Simulation summary

formula	space group	system	theory	remark	result	experimental value
Ge₃Se₈Sr₂	C2/m, monoclinic	at 4 GPa	r2SCAN meta-GGA	-	volume 25 Å³ per atom	-
Ti2CoAl5	P4/mmm	-	DFT (PBEsol)	-	lattice constant a 5.514 Å; lattice constant c 3.824 Å; density 4.136 g/cm³; mean distance to the nearest neighbour 2.668 Å; shortest distance from Al to its first shell of neighbours 2.616 Å; longest distance from Al to its first shell of neighbours 2.898 Å	-
Al₃Pd₇	C2/m, monoclinic	-0.8% biaxial strain in the (010) plane	r2SCAN meta-GGA	-	lattice constant a 13.49 Å; lattice constant b 4.092 Å; lattice constant c 5.371 Å; density 9.571 g/cm³; mean distance to the nearest neighbour 2.533 Å; shortest distance from Al to its first shell of neighbours 2.518 Å	-
BiCo₂O₆Sb	R3̄, rhombohedral	-	TASK	-	calculated band gap 0.0 eV	-
Lu₃OTi	Pm3̄m, cubic	-	r2SCAN meta-GGA	doubtful: the run may have ended in a false, metastable or unconverged electronic or spin state	net moment 0.0 μB per atom	-
AlSr₂Zn₃	P6̄m2, hexagonal	-2% biaxial strain in the (11-20) plane	DFT (PBEsol)	doubtful	energy relative to the unstrained cell 5.787 meV/atom	-
Co₂Ni₃Pd₂	C2/m, monoclinic	-	DFT (PBEsol)	-	density of states within about 0.2 eV of the Fermi level 1.058 states/eV per atom; spin polarisation near the Fermi level -74.78 %; largest spin moment on one atom 1.824 μB	-
GaPd6Te	P4/mmm	-	HSE06 hybrid DFT	-	bulk modulus 159 GPa	-
Hf₃O₁₈Y₄Zr₃	Cm, monoclinic	-	DFT (PBEsol)	-	hole mass (harmonic mean over directions) 1.278 m_e	-
AlCoMoRu	Pmmm, orthorhombic	-	BEEF-vdW	doubtful: it includes the strain energy of another functional's geometry	energy of formation -0.2 eV per atom	-
AsSb	Fm-3m	-	r²SCAN+rVV10	-	calculated band gap 0.0 eV	AsSb (R3m): band gap 0 eV (metallic, no gap)
MoSe₄Ta₂Te₂	P6̄m2, hexagonal	-	DFT-LDA	-	density of states within about 0.2 eV of the Fermi level 0.724 states/eV per atom	-
Hg₂MgS₆Zn₃	Pm, monoclinic	-	PET-OMat-S (machine-learned potential)	-	bulk modulus 58 GPa	-
BiCl₆NS₂	Immm, orthorhombic	-	PET-OMAD-S+D3(BJ) (machine-learned potential)	-	energy of formation -0.4 eV per atom	-
AgLaO₈SSe	P3m1, trigonal	-	HSE06 hybrid DFT	-	calculated smallest direct gap 4.667 eV	-
Cu₂HgSSe₃Sn	Amm2, orthorhombic	-	HSE06 hybrid DFT	doubtful: it includes the strain energy of another functional's geometry	energy relative to the Cm order 69.41 meV/atom	-
Al₅CoPt₄	P4/mmm, tetragonal	-	PBEsol+DMFT	-	largest lasting moment of a d shell in the paramagnet 0.365 μB; largest instantaneous moment of a d shell 1.357 μB; mass enhancement of the quasiparticles 1.316	-
BiLuO₄	P2₁/c, monoclinic	+0.5% uniaxial strain along [001]	r2SCAN meta-GGA	-	energy relative to the unstrained cell 0.196 meV/atom; uniaxial stress, positive in tension 0.966 GPa	-
As₂BIn	Cm, monoclinic	-	DFT (PBEsol)	-	volume 20 Å³ per atom	-
F₃InK	R3, rhombohedral	-	PET-MAD-S 1.6+D3(BJ) (machine-learned potential)	-	bulk modulus 31 GPa	-
Al₃FeMn₂	P4/mmm, tetragonal	-	PET-OMat-S (machine-learned potential)	-	elastic constant C44 128.3 GPa; Poisson's ratio (Hill average) 0.283; longitudinal speed of sound in a polycrystal 6.122 km/s; transverse speed of sound in a polycrystal 3.365 km/s; elastic Debye temperature 480.9 K	-
C2N2Se3	Pnma	at 1 GPa	HSE06+D3(BJ)	-	calculated band gap 2.8 eV	-
CaCd₂O₄Sr	I4/mmm, tetragonal	-	r²SCAN+D3(BJ)	doubtful: it includes the strain energy of another functional's geometry	energy of formation -2.0 eV per atom	-
CoIn₆NiPd₄	I4/mmm, tetragonal	-	DFT (PBEsol)	-	elastic constant C13 124.0 GPa; elastic constant C33 162.6 GPa; elastic constant C44 65.88 GPa; largest spin moment on one atom 0.728 μB; Poisson's ratio (Hill average) 0.366; longitudinal speed of sound in a polycrystal 4.291 km/s	-
MnCo2Ir2ZnGa2	P4mm	-	r2SCAN meta-GGA	-	energy of formation -0.3 eV per atom	-
CoGeNi	I4mm, tetragonal	-	r2SCAN meta-GGA	doubtful	energy of formation 0.0 eV per atom	-
Hg₃S₂Te	P6₃mc, hexagonal	-	SevenNet-0 (machine-learned potential)	-	volume 30 Å³ per atom	-
HfNbTa	P3m1, trigonal	-	r2SCAN meta-GGA	-	density of states within about 0.2 eV of the Fermi level 1.239 states/eV per atom; mean Fermi velocity 3.276 10⁵ m/s; shear modulus (Hill average) 45.97 GPa; Young's modulus (Hill average) 125.4 GPa; elastic constant C11 213.9 GPa; elastic constant C12 148.3 GPa	-
BiI₆InK₂	R3, rhombohedral	-	DFT (PBEsol)	-	energy of formation -1.0 eV per atom	-
SeSnTeZn	P3m1, trigonal	-	r²SCAN+rVV10	-	volume 29 Å³ per atom	-
Mg2TaPt4Si3	P-4m2	-	PET-OMat-S (machine-learned potential)	-	elastic constant C44 22.34 GPa; Poisson's ratio (Hill average) 0.435; longitudinal speed of sound in a polycrystal 4.033 km/s; transverse speed of sound in a polycrystal 1.364 km/s; elastic Debye temperature 178.6 K	-
AgGaSeSO8	C2/m	C2/m order with 0% unlike pairs	AM05	-	calculated band gap 1.8 eV	-